First-principles data

## CaMn2O4 (Pbcm, No. 57)
revPBE+D3 results
remark: in its own antiferromagnetic order
magnetic moment per atom: 0.00 μB per atom

## Rh2Si (Pnma, No. 62)
OFR2 results
magnetic moment per atom: 0.00 μB per atom

## kamiokite (Fe2Mo3O8)
r²SCAN results
magnetic moment per atom: 0.01 μB per atom

## pyrite-type MnTe2
PBE+U results
remark: in its own antiferromagnetic order
magnetic moment per atom: 0.00 μB per atom

## BaFe2Se3 (Pnma, No. 62)
BEEF-vdW results
remark: in its own antiferromagnetic order
magnetic moment per atom: 0.00 μB per atom

## BaMn2As2 (I4/mmm)
PBEsol results
remark: in its own antiferromagnetic order
magnetic moment per atom: 0.00 μB per atom

## Fe2(SeO3)3 (P6_3/m, No. 176)
rev-vdW-DF2 results
remark: in its own antiferromagnetic order
magnetic moment per atom: 0.00 μB per atom

## alpha-MnS (Fm-3m, No. 225)
vdW-DF3-opt2 results
remark: in its own antiferromagnetic order
magnetic moment per atom: 0.00 μB per atom

## tetragonal Ni3P
vdW-DF-cx results
magnetic moment per atom: 0.00 μB per atom

## CsCl-type YIr
RPBE results
magnetic moment per atom: 0.00 μB per atom

## zircon-type CeVO4
MS2 results
magnetic moment per atom: 0.17 μB per atom

## coulsonite (FeV2O4)
BLYP results
magnetic moment per atom: 0.00 μB per atom
observed: saturation moment per atom 0.151 μB (spinel, 4 K)

## CeS (Fm-3m)
r2SCAN+D4 results
remark: in its own antiferromagnetic order
magnetic moment per atom: 0.00 μB per atom

## spinel MnCr2S4 (Fd-3m)
AM05 results
magnetic moment per atom: 0.14 μB per atom
observed: saturation moment per atom 0.171 μB (spinel, canted Yafet-Kittel spin structure)

## spinel ZnCr2Se4
RPBE results
magnetic moment per atom: 0.86 μB per atom
observed: saturation moment per atom 0.8571 μB (spinel, 2 K, magnetisation)

## CrF2 (P2_1/c, No. 14)
BEEF-vdW results
magnetic moment per atom: 1.33 μB per atom

## Ba2CuTeO6 (C2/m, No. 12)
PBE results
remark: it relaxed far from the starting structure; in its own antiferromagnetic order
magnetic moment per atom: 0.00 μB per atom

## CdCl2-type NiCl2 (R-3m, No. 166)
r2SCAN-L results
magnetic moment per atom: 0.67 μB per atom

## hübnerite (MnWO4)
PBE results
remark: in its own antiferromagnetic order
magnetic moment per atom: 0.00 μB per atom

## rock-salt TiN (Fm-3m)
OFR2 results
magnetic moment per atom: 0.00 μB per atom

## K6Yb3P5S20 (C2/c, No. 15)
revPBE+D3 results
remark: it relaxed far from the starting structure
magnetic moment per atom: 0.09 μB per atom

## Ba2Cu3O4Cl2 (I4/mmm, No. 139)
optB88-vdW results
magnetic moment per atom: 0.07 μB per atom

## CuCd(SeO3)2 (P21/c)
PBE0 results
remark: in its own antiferromagnetic order
magnetic moment per atom: 0.00 μB per atom

## iron pyrite (FeS2)
LDA results
magnetic moment per atom: 0.00 μB per atom

## 1T-CrTe2
HSEsol results
remark: in its own antiferromagnetic order
magnetic moment per atom: 0.00 μB per atom
observed: saturation moment per atom 0.5667 μB

## Th2S3 (Pnma, No. 62)
LDA results
magnetic moment per atom: 0.00 μB per atom

## A15 Ti3Au
r²SCAN results
remark: in its own antiferromagnetic order
magnetic moment per atom: 0.00 μB per atom

## sursassite (Mn2Al3Si3O11(OH)3)
vdW-DF2 results
remark: in its own antiferromagnetic order
magnetic moment per atom: 0.00 μB per atom

## hedenbergite (CaFeSi2O6)
HSEsol results
magnetic moment per atom: 0.40 μB per atom

## CrCl3 (C2/m, No. 12)
r²SCAN results
magnetic moment per atom: 0.75 μB per atom
observed: CrCl3 (rhombohedral low-temperature phase, R-3): saturation moment per atom 0.75 μB (in a saturating field, 2 K, magnetization)

## tetragonal spinel Mn3O4
RPBE results
remark: in its own antiferromagnetic order
magnetic moment per atom: 0.00 μB per atom
observed: saturation moment per atom 0.264 μB (body-centred tetragonal, 0 K)

## K3Cr2P3S12 (P2_1/c, No. 14)
HSE06 results
remark: it relaxed far from the starting structure; in its own antiferromagnetic order
magnetic moment per atom: 0.00 μB per atom